Computed values

Q: What does SevenNet-l3i5+D3(BJ) (machine-learned potential) give for Bi2 Sb2 Se1 Te5 [Cm]?
A: The shear modulus (Hill average) is 15.36 GPa and the Young's modulus (Hill average) is 40.43 GPa.

Task: estimate the PBE+D3(BJ) result for A7 P.
Answer: volume 14.9 Å³ per atom
In the lab, P (Cmce) shows a volume of 19.03 Å³/atom (293 K, diffraction).

Task: estimate the DFT (r2SCAN) result for ordered Zr0.5Hf0.5O2 [Pc].
Answer: volume 11.6 Å³ per atom

Q: What does DFT-LDA give for a sheet of 3R-MoS2 [R3m] (2 layers)?
A: The calculated band gap is 1.13 eV.

Q: What does PET-OMat-S+D3(BJ) (machine-learned potential) give for a silicon dopant on a hafnium site (site 1 of 2) in ordered Hf0.75Zr0.25O2 [Amm2] (1 in 6)?
A: The substitution energy is 2.94 eV.

Task: estimate the r2SCAN+SOC result for a magnesium dopant on a calcium site in Ca3 Nb1 O4 [Pm-3m] (1 in 12).
Answer: density of states within about 0.4 eV of the Fermi level 0.393 states/eV per atom

Q: What does PBE+D3(BJ) give for a carbon dopant on a nitrogen site (site 2 of 2) in β-Si3N4 (1 in 24)?
A: The net spin moment of the cell is 1 μB and the largest spin moment on one atom is 0.384 μB.

Q: What does DFT (PBEsol) give for the (100) surface of Ga2AlAs2Sb [Pmn21] (6.2 Å film)?
A: The electron affinity is 4.92 eV.

Q: What does DFT-LDA give for the (111) face of vacancy-ordered double perovskite Rb2SnBr6 (6.4 Å film)?
A: The electron affinity is 5.04 eV.

Q: What does DFT (PBEsol) give for As1 Co1 Li1 [P4/nmm]?
A: The density of states within about 0.2 eV of the Fermi level is 0.735 states/eV per atom.

Q: What does DFT (PBEsol) give for a scandium dopant on a molybdenum site in ordered W0.5Mo0.5Te2 [P-3m1] (16.7% Sc) (remark: doubtful: the moment doesn't fit the electron count, so bands are partly filled on this k-mesh)?
A: The calculated gap between filled and empty levels is 0.000 eV.

Q: What does PBE+D3(BJ) give for a 2D form of Pt1 S4 Sn1 [C2/m] (1 layer)?
A: The calculated band gap is 1.21 eV.

Task: estimate the PET-MAD-S 1.6 (machine-learned potential) result for Al1 B1 Ga2 P4 [Pm].
Answer: shear modulus (Hill average) 62.10 GPa, Young's modulus (Hill average) 152.4 GPa and energy of mixing from GaBP2 and GaAlP2 in the Pmc21 structure 71.28 meV/atom

Task: estimate the PBE0@PBE result for the (100) face of Al1 N1 O4 [I-4] (9.2 Å film).
Answer: calculated band gap 5.58 eV

Task: estimate the WC result for Te2Se [P1].
Answer: calculated band gap 0.31 eV

Task: estimate the PBE+D3(BJ) result for a 2D form of ordered MoS1.5Te0.5 [Cm] (1 layer).
Answer: ionization potential 5.32 eV

Task: estimate the MACE-MPA-0 (machine-learned potential) result for a cadmium dopant on a gallium site in Ga1 N3 Sc2 [P-3m1] (1 in 4).
Answer: substitution energy 2.32 eV

Task: estimate the DFT (PBEsol) result for Fe substituting for Co (site 1 of 4) in CoPd [P3m1] (25% Fe).
Answer: density of states within about 0.4 eV of the Fermi level 0.969 states/eV per atom, spin polarisation near the Fermi level -60.30 %, net spin moment of the cell 9.505 μB and largest spin moment on one atom 2.826 μB

Q: What does DFT-LDA give for the (110) face of Au4 Mn1 [I4/m] (4.5 Å film)?
A: The net moment is 0.85 μB per atom.

Q: What does DFT (PBEsol) give for HfTi2N3 [P-3m1]?
A: The density of states within about 0.4 eV of the Fermi level is 0.364 states/eV per atom.

Task: estimate the optB88-vdW result for ordered CaAs0.5P2.5 [Cm].
Answer: calculated band gap 0.00 eV

Task: estimate the PBEsol+D3(BJ) result for MgZnIn4S8 [F-43m].
Answer: volume 21.0 Å³ per atom

Q: What does DFT (PBEsol) give for S1 Se1 Sn1 [I4_1md]?
A: The volume is 24.7 Å³ per atom.

Q: What does PBE+D3(BJ) give for S2 Se2 Sn1 Ti1 [P2/m]?
A: The density of states at the Fermi level is 0.258 states/eV per atom.